According to GW (G0W0@PBE), CuNa2ClBr2 (P3m1) has a theoretical lowest direct bandgap of 2.735 eV. At the PBE+D3(BJ) level, ZnCdS2 (Pm) (biaxial ε∥ = -0.75%, (001) plane) shows an average electron effective mass of 0.15 mₑ. According to DFT (PBEsol), Cd4MnSe5 (R3m) (at 4 GPa) has a maximum local spin moment of 4.235 μB. According to DFT (PBEsol), HfZrSiO6 (P2) (remark: doubtful) has a hole conductivity effective mass (directional harmonic mean) of 2.323 mₑ. According to DFT (LDA), Ni (Fm-3m) (at 4.5 GPa) has a cell volume per atom of 9.8 Å³ per atom. In the lab, Ni (Fm-3m) at ambient pressure shows a volume of 10.94 Å³/atom (diffraction). At the DFT (PBEsol) level, Fe3PtPdNi (Pmm2) shows a density of electronic states g(E) within roughly 0.2 eV on either side of the Fermi level of 0.610 states/eV per atom, a spin polarization P close to the Fermi level of -47.23 % and a maximum local spin moment of 2.897 μB. According to r²SCAN+D3(BJ)-ATM, CaNTe3 (R-3) has a density of electronic states g(E) within roughly 0.2 eV on either side of the Fermi level of 0.240 states/eV per atom. At the DFT (LDA) level, HfTiCrN3 (P3m1) (remark: doubtful: it includes the strain energy of another functional's geometry) shows a ΔEf of -1.90 eV/atom. According to PBE+D3(BJ), Sn2SSe3 (P-3m1) (remark: doubtful) has a density of electronic states g(E) within roughly 0.4 eV on either side of the Fermi level of 0.397 states/eV per atom. According to DFT (PBE), CoAgCu2 (P4/mmm) (at 7.5 GPa) has a theoretical Eg of 0.00 eV. According to DFT (PBEsol), SnSiO4 (F-43m) has a Voigt–Reuss–Hill shear modulus of 22.67 GPa, an aggregate Young's modulus Y (VRH) of 63.63 GPa, an elastic tensor component C11 of 124.3 GPa, an elastic tensor component C12 of 101.9 GPa and an elastic tensor component C44 of 36.23 GPa. According to GLLB-SC, AlIn2N3 (Cmc21) (20 GPa) has a theoretical lowest direct bandgap of 1.858 eV. According to HSE06@PBE, Zn5MgO6 (P3m1) (-2% uniaxial strain parallel to [1-100]) has a theoretical lowest direct bandgap of 2.772 eV. According to DFT (PBEsol), vacancy-ordered double perovskite cesium hexabromopalladate(IV) has a crystallographic density Dx of 4.787 g/cm^3, an average nearest-neighbour interatomic distance of 2.756 Å, a lattice constant a of 10.57 Å and a mean first-shell distance at the Br site of 2.474 Å. In the lab, Cs2PdBr6 (Fm-3m) shows a = 10.62 Å. At the DFT (LDA) level, Ru2CaSrO6 (I-42m) (-2% uniaxial strain parallel to [100]) shows a theoretical Eg of 0.00 eV. According to DFT (PBEsol), SnAg6Sb (Pmm2) (biaxial ε∥ = +3%, (001) plane) has a maximum distance from Ag to its first-shell neighbors of 3.117 Å and an εzz (z normal to the (001) plane) of -3.526 %. At the DFT (PBEsol) level, Ge2SiN4 (P21/m) (+0.75% biaxial strain in the (001) plane) shows a maximum distance from N to its first-shell neighbors of 1.861 Å and an εzz (z normal to the (001) plane) of -0.574 %. According to DFT (PBEsol), Al5InSb6 (C222) (+2.4% uniaxial strain parallel to [100]) has a lattice constant a of 6.374 Å, a b lattice parameter of 18.52 Å, a c lattice constant of 6.177 Å, a crystallographic density Dx of 4.466 g/cm^3, an average nearest-neighbour interatomic distance of 2.690 Å and a smallest first-neighbour distance of aluminum of 2.675 Å. At the DFT (r2SCAN) level, Hg3ZnTe4 (P-4m2) (+2.4% biaxial strain in the (001) plane) (remark: without LO-TO splitting) shows a highest phonon wavenumber at q = 0 (without LO–TO splitting) of 163 1/cm. According to DFT (LDA), anhydrite III (calcium sulfate) (P6222) has a cell volume per atom of 13.9 Å³ per atom. As measured, it has a volume of 14.73 Å³/atom (diffraction). According to DFT (r2SCAN), ZrTi5N6 (C2/m) (-3% biaxial strain in the (001) plane) has a density of electronic states g(E) within roughly 0.4 eV on either side of the Fermi level of 0.381 states/eV per atom. According to DFT (PBE), Al2AsSb (P-4m2) (in the unit cell of Ga2AsSb) has a theoretical lowest direct bandgap of 0.694 eV. According to AM05, NbTaB2 (Amm2) ([001], [100] shear strain component = +2.25%) has a density of electronic states g(E) within roughly 0.2 eV on either side of the Fermi level of 0.221 states/eV per atom and an average vF of 6.138 10⁵ m/s. According to DFT (PBE), Ba2HfZrO6 (P4/mmm) has a cell volume per atom of 15.0 Å³ per atom. At the DFT (PBEsol) level, SnSi4Ge5 (Imm2) (biaxial ε∥ = -1%, (001) plane) shows a total energy per atom referenced to zero strain of 2.228 meV atom⁻¹ and an average in-plane stress (tensile positive) of -1.462 GPa. According to hybrid DFT (HSE06), InY3N4 (Pm-3m) (in the unit cell of Sc3InN4) has a theoretical lowest direct bandgap of 1.534 eV. According to HSE06@PBE, LiCs2SbI6 (Fm-3m) has a theoretical Eg of 2.23 eV. According to WC, hexagonal cadmium sulfide has a softest optical mode frequency at q = 0 (negative if unstable) of 42.05 1/cm. According to PBE+D3(BJ), In4SeS3 (Pm) (remark: without LO-TO splitting) has a highest phonon wavenumber at q = 0 (without LO–TO splitting) of 307 1/cm. At the DFT (PBE) level, hexagonal LaCl3 (P63/m) shows a softest optical mode frequency at q = 0 (negative if unstable) of 76.64 1/cm, an average high-frequency dielectric constant of 3.734, a n_avg (long-wavelength limit, mean over directions) of 1.932 and a birefringence n∥ − n⊥ relative to the optic axis of 0.092. Measurements on it find an electronic permittivity of 3.71 (hexagonal, single crystal, in the basal plane, IR reststrahlen reflection fit) and a refractive index of 1.9 (at 335 nm, at emission peak wavelength). At the DFT (PBE) level, AlFeLa2O6 (P4/mmm) shows a total magnetic moment per atom of 0.23 μ_B/atom. At the PBE+U level, Ni3TiEu2 (P-3) shows a maximum local spin moment of 6.730 μB.